DFT results

compound & space group & case & experiment & theory & remark & result \\
\hline
ScInN2 & R-3m & neutral In vacancy, 28-atom cell & - & HSE06 & doubtful: the moment doesn't fit the electron count, so bands are partly filled on this k-mesh & computed max. energy gap near E$_{F}$ 2.545 eV; computed energy gap between occupied and unoccupied states 0.000 eV; total magnetic moment per cell 2.753 Bohr magnetons; largest local magnetic moment (spin contribution) 0.371 Bohr magnetons \\
hexagonal cadmium telluride & - & Mn substituting for Cd (MnCd), biaxial ε$_{∥}$ = +1.6% on (0001), 12.5% Mn & CdTe (P63mc): band gap 1.47 eV (film, UV-Vis absorption) & HSE03 & - & computed max. energy gap near E$_{F}$ 1.352 eV; computed energy gap between occupied and unoccupied states 1.352 eV; total magnetic moment per cell 5 Bohr magnetons; largest local magnetic moment (spin contribution) 4.454 Bohr magnetons \\
Cs$_{3}$La$_{3}$Si$_{2}$I$_{4}$ & Cc & Ba substituting for La (BaLa) (site 1 of 3), substituted fraction x = 1/6 & - & PBEsol & - & computed max. energy gap near E$_{F}$ 0.616 eV; computed energy gap between occupied and unoccupied states 0.000 eV \\
Al$_{2}$PCl$_{2}$Br & P2/m & Zr substituting for Al (ZrAl) (next to 2 Br, 1 Cl and 1 P), substituted fraction x = 1/8 & - & PBEsol & - & computed max. energy gap near E$_{F}$ 1.286 eV; computed energy gap between occupied and unoccupied states 0.030 eV \\
MgCdHgS$_{3}$ & P3m1 & - & - & PW91 & - & computed max. energy gap near E$_{F}$ 0.959 eV; computed energy gap between occupied and unoccupied states 0.959 eV \\
argutite (germania) & - & - & band gap 4.68 eV (rutile) & PBE0@PBE & - & computed max. energy gap near E$_{F}$ 4.312 eV; computed energy gap between occupied and unoccupied states 4.312 eV \\
RbLi₂H₃ & P3̄m1 & Li-site Mg (Mg_Li), doped with 25% magnesium & - & PBE & - & computed max. energy gap near E$_{F}$ 1.997 eV; computed energy gap between occupied and unoccupied states 0.000 eV \\
Mn$_{2}$ZrTiO$_{6}$ & R3 & neutral O self-interstitial (O$_{i}$), supercell of 40 atoms & - & PBEsol & - & computed max. energy gap near E$_{F}$ 0.323 eV; computed energy gap between occupied and unoccupied states 0.000 eV \\
NaLiAl2O4 & C2/m & - & - & HSE06@PBE & - & computed max. energy gap near E$_{F}$ 7.437 eV; computed energy gap between occupied and unoccupied states 7.437 eV \\
Mg$_{2}$Zn$_{3}$O$_{5}$ & Imm2 & neutral O self-interstitial (O$_{i}$), supercell of 30 atoms & Zn0.6Mg0.4O (alloy, wurtzite, P63mc): optical gap 4.35 eV (film, 298 K, approximate, excitonic absorption edge, barrier layers, optical transmittance) & LDA & - & computed max. energy gap near E$_{F}$ 1.759 eV; computed energy gap between occupied and unoccupied states 1.759 eV \\
WMoO$_{6}$ & P4mm & - & - & PBEsol0 & - & computed max. energy gap near E$_{F}$ 1.860 eV; computed energy gap between occupied and unoccupied states 1.860 eV \\
Ga$_{2}$PAs & Cm & S substituting for P (SP) (site 2 of 2), x_S = 25% & undoped Ga2PAs (alloy, F-43m): band gap 2.0 eV (300 K) & PBE & - & computed max. energy gap near E$_{F}$ 0.402 eV; computed energy gap between occupied and unoccupied states 0.000 eV \\
WMoS$_{4}$ & P-6m2 & neutral W-on-Mo antisite defect (WMo), supercell of 24 atoms & undoped WMoS4 (alloy, P63/mmc): band gap 1.4 eV (photoluminescence at ambient conditions) & r2SCAN & - & computed max. energy gap near E$_{F}$ 0.924 eV; computed energy gap between occupied and unoccupied states 0.924 eV \\
Cd$_{3}$Ga$_{2}$O$_{6}$ & Cm & neutral O monovacancy (VO) (site 2 of 6), supercell of 33 atoms & - & PBEsol & - & computed max. energy gap near E$_{F}$ 0.521 eV; computed energy gap between occupied and unoccupied states 0.521 eV \\
wurtzite CdSe & P63mc & neutral Se vacancy, 36-atom cell & undoped CdSe (P63mc): band gap 1.74 eV (300 K) & PBE+D3 & - & computed max. energy gap near E$_{F}$ 1.256 eV; computed energy gap between occupied and unoccupied states 1.256 eV \\
indium monosulfide & - & P substituting for S (PS) in a sheet, x_P = 25% & - & PBE & doubtful & computed max. energy gap near E$_{F}$ 0.987 eV \\
wurtzite zinc selenide & - & neutral Se monovacancy (VSe), supercell of 36 atoms & undoped ZnSe (wurtzite, P63mc): band gap 2.8 eV & PBE+D4 & - & computed max. energy gap near E$_{F}$ 1.545 eV; computed energy gap between occupied and unoccupied states 1.545 eV \\
YAlO3 & R3 & P substituting for O (next to 2 Al), 8.33% P & - & HSE06@PBE & - & computed max. energy gap near E$_{F}$ 2.488 eV; computed energy gap between occupied and unoccupied states 1.195 eV; total magnetic moment per cell 1 Bohr magnetons; largest local magnetic moment (spin contribution) 0.263 Bohr magnetons \\
InGa2AlO6 & R3 & - & - & HSE06@PBE & - & computed max. energy gap near E$_{F}$ 4.003 eV; computed energy gap between occupied and unoccupied states 4.003 eV \\
antifluorite lithium sulfide & - & Cd substituting for Li (CdLi), substituted fraction x = 1/32 & - & PBEsol & - & computed max. energy gap near E$_{F}$ 2.820 eV; computed energy gap between occupied and unoccupied states 0.170 eV \\
Na2TaNbO6 & R3 & - & - & HSE06 & - & computed max. energy gap near E$_{F}$ 4.106 eV; computed energy gap between occupied and unoccupied states 4.106 eV \\
beta-gallium(III) selenide & Cc & neutral Se monovacancy (VSe) (site 1 of 3), supercell of 30 atoms & undoped Ga2Se3 (β, Cc): band gap 1.96 eV (300 K, indirect, electroabsorption) & PBE0@PBE & - & computed max. energy gap near E$_{F}$ 3.009 eV; computed energy gap between occupied and unoccupied states 3.009 eV \\
Sn$_{4}$S$_{7}$Se & Pm & - & - & PBE+D3(BJ) & - & computed max. energy gap near E$_{F}$ 0.839 eV; computed energy gap between occupied and unoccupied states 0.839 eV \\
In$_{2}$GaAlO$_{6}$ & P-6m2 & S substituting for O (SO) (next to 1 Al), substituted fraction x = 1/24 & - & HSE06@PBE & - & computed max. energy gap near E$_{F}$ 3.013 eV; computed energy gap between occupied and unoccupied states 3.013 eV \\